First-principles data

| formula | symmetry | case | functional | remark | result | observed |
|---|---|---|---|---|---|---|
| (11-20) YScInN$_3$ surface | P3m1, trigonal | thickness t = 6.7 Å | r2SCAN | - | valence band maximum below the vacuum level 3.88 eV | - |
| Hg2TeSe | P-4m2 | - | PBEsol | doubtful | Voigt–Reuss–Hill shear modulus 11.86 GPa; Young's modulus (Voigt–Reuss–Hill average) 32.79 GPa; VRH Poisson's ratio 0.382; isotropic aggregate V$_P$ 2.794 km s⁻¹; transverse sound velocity v$_t$ of the polycrystalline aggregate 1.222 km s⁻¹; Debye temperature derived from elastic moduli 129.7 K | - |
| InGaSeTe | Cm, monoclinic | - | PBE+D3(BJ) | - | effective mass of electrons 0.10 mₑ | - |
| Cu | Fm-3m, cubic | - | PBE | - | V/N 12.1 Å3/atom | volume 11.81 Å³/atom (diffraction) |
| WMoO6 | Pmn21 | sheet, 1 layer | r²SCAN+rVV10 | - | hole effective mass (harmonic mean over directions) 1.152 mₑ | - |
| CsRbBa2I6 | Pmn21 | - | LDA | doubtful: it includes the strain energy of another functional's geometry | ΔH$_f$ -2.02 eV/atom | - |
| (010) CoAuSe$_4$ surface | P2$_1$/c, monoclinic | thickness t = 6.0 Å | RPBE | - | E$_{vac}$ − E$_F$ 4.88 eV | - |
| (11-20) HgZnSeTe surface | R3m, rhombohedral | thickness t = 8.6 Å | PBEsol | - | surface formation energy 0.26 J/m2 | - |
| Mg$_2$Cu$_3$Zn | R-3m, rhombohedral | neutral vacancy on the Zn sublattice ($\mathrm{V_{Zn}}$), relative to the pure elements, supercell of 24 atoms | PBE | - | energy of formation 1.22 eV | - |
| (001) rutile VO$_2$ surface | P4$_2$/mnm, tetragonal | thickness t = 4.3 Å | PBEsol | - | total magnetic moment per atom 0.11 μ_B/atom | - |
| (001) WGe$_2$ surface | I4/mmm, tetragonal | thickness t = 16.6 Å | PBE | - | E$_{vac}$ − E$_F$ 4.50 eV | - |
| (10-10) ZrN surface | P6$_3$/mmc, hexagonal | thickness t = 11.0 Å | PBE | doubtful: it includes the strain energy of another functional's geometry | surface formation energy 1.51 J/m2 | - |